First-principles data

## monoclinic Ni₃Cu₂Co₂ (Cm, no. 8)
EAM (force field) results
bulk modulus K: 166 GPa

## Li2TeF6 (P-31m), P-31m order with 33% unlike pairs
DFT (PBEsol) results
average volume per atom: 11 A^3/atom

## orthorhombic AlIn₇P₈ (Amm2, no. 38)
r²SCAN+D3(BJ) results
orientationally averaged effective hole mass (harmonic average): 0.211 m_e

## tetragonal TiTa (P4/nmm, no. 129)
DFT (PBEsol) results
DOS near EF (about ±0.2 eV): 1.793 states/eV per atom
average band velocity magnitude at EF: 3.368 10⁵ m/s

## Lu6As3Sb2Bi (C2/m)
SevenNet-0 (machine-learned potential) results
GH: 29.29 GPa
modulus of elasticity (Hill average): 76.94 GPa
Poisson's ratio (Voigt–Reuss–Hill average): 0.313
longitudinal sound speed in the polycrystalline material: 3.403 km/s
polycrystalline transverse sound velocity: 1.775 km/s
θD from the mean sound velocity: 200.3 K

## trigonal PoBiBr (P3m1, no. 156)
PET-MAD-S 1.6+D3(BJ) (machine-learned potential) results
remark: without LO-TO splitting
maximum zone-center phonon frequency (no LO-TO splitting): 142 cm-1

## Ge2Si5C (P3m1)
MACE-MPA-0 (machine-learned potential) results
E_form: 0.2 eV/atom

## trigonal ZnLiNaO₂ (P3m1, no. 156), -3.6% uniaxial strain along [0001], other dimensions held
r2SCAN meta-GGA results
CBM effective mass: 0.32 m_e

## chalcopyrite zinc germanium diphosphide
vdW-DF2 results
CBM effective mass: 0.04 m_e

## trigonal Zn₂TlKAs₂ (P3̄m1, no. 164)
vdW-DF-cx results
E_form: -0.3 eV/atom

## Sc5Tl3 (P4/mmm)
RPA@r²SCAN results
remark: doubtful: it includes the strain energy of another functional's geometry
E_form: -0.2 eV/atom

## rhombohedral CGa₄Cl₆O (R3m, no. 160), at 1 GPa
r²SCAN+D3(BJ)-ATM results
average volume per atom: 24 A^3/atom

## monoclinic NbCuO₃ (C2/m, no. 12), +1.5% uniaxial strain along [100]
DD-r²SCANH results
calculated VBM–CBM gap: 2.5 eV
experimental value: unstrained NbCuO3 (monoclinic, C2/m): band gap 2.0 eV

## trigonal CoRuAcO₆ (P3̄1c, no. 163)
DFT (PBEsol) results
net magnetization: 0.2 Bohr magnetons per atom

## Mg5Ni6Al (Immm), on the lattice of Mg5Pt6Al
DFT (PBEsol) results
θD from the mean sound velocity: 381.0 K

## monoclinic MgSr₂BaTe₄ (P2/m, no. 10)
DFT (PBEsol) results
mean Mg-site bond distance (CN = 6): 3.147 Å

## orthorhombic Cu₂BeSiS₄ (Aem2, no. 39)
r2SCAN meta-GGA results
remark: doubtful
orientationally averaged effective hole mass (harmonic average): 1.125 m_e

## ScSi2 (I4/mmm)
r2SCAN meta-GGA results
DOS near EF (about ±0.2 eV): 0.920 states/eV per atom
average band velocity magnitude at EF: 4.384 10⁵ m/s
total energy with respect to the Cmcm structure: 270.7 meV per atom

## tetragonal GaCd₂LiTe₄ (I4̄2m, no. 121)
MACE-MPA-0+D3(BJ) (machine-learned potential) results
E_form: -0.5 eV/atom

## trigonal iron thiogallate, no spin
r²SCAN+rVV10 results
average volume per atom: 19 A^3/atom
experimental value: FeGa2S4 (P-3m1): volume 19.91 Å³/atom (diffraction)

## C6H8FNSe2 (P41)
r²SCAN+D3(BJ)-ATM results
average volume per atom: 10 A^3/atom

## tetragonal Li₂BaSiO₄ (barium lithium orthosilicate) (I4̄2m, no. 121), +2% biaxial strain in the (100) plane
r2SCAN meta-GGA results
remark: doubtful
orientationally averaged effective hole mass (harmonic average): 1.299 m_e

## rhombohedral MgCaLi₂Cl₆ (R3, no. 146)
r2SCAN meta-GGA results
calculated lowest direct band-gap energy E_dir: 6.538 eV

## triclinic C₁₂H₁₀Cl₂ZnN₂O₄ (P1̄, no. 2), on the lattice of C12H10Cl2HgN2O4
DFT-LDA results
orientationally averaged effective hole mass (harmonic average): 4.118 m_e

## D019 trititanium aluminide
N12 results
E_form: -0.3 eV/atom
experimental value: formation enthalpy -100 kJ/mol

## monoclinic Ga₄SbAs₃ (Cm, no. 8), +3% uniaxial strain along [001]
r²SCAN+SOC results
remark: doubtful: so small a gap may close between the k-points
calculated VBM–CBM gap: 0.0 eV
experimental value: GaAs0.75Sb0.25 (alloy, F-43m): band gap 1.08 eV (film, 300 K, photoemission)

## cubic Fe₄TiMg (F4̄3m, no. 216), +1% uniaxial strain along [111]
DFT-LDA results
average volume per atom: 12 A^3/atom

## cubic perovskite strontium metasilicate
GAM results
average volume per atom: 10 A^3/atom
experimental value: SrSiO3 (C2/c): volume 14.87 Å³/atom (293 K, diffraction)

## tetragonal CdPb₃S₄ (I4/mmm, no. 139)
r2SCAN meta-GGA results
E_form: -0.6 eV/atom

## trigonal TiN₂O₆F₂ (P3̄m1, no. 164)
r²SCAN+D3(BJ) results
calculated VBM–CBM gap: 1.7 eV

## Co2ZnGa (I4/mmm)
HSE06 hybrid DFT results
DOS near EF (about ±0.4 eV): 0.214 states/eV per atom
maximum site-projected spin moment: 1.714 Bohr magnetons

## Pb2Ge3C (P3m1)
HSE06 hybrid DFT results
average volume per atom: 24 A^3/atom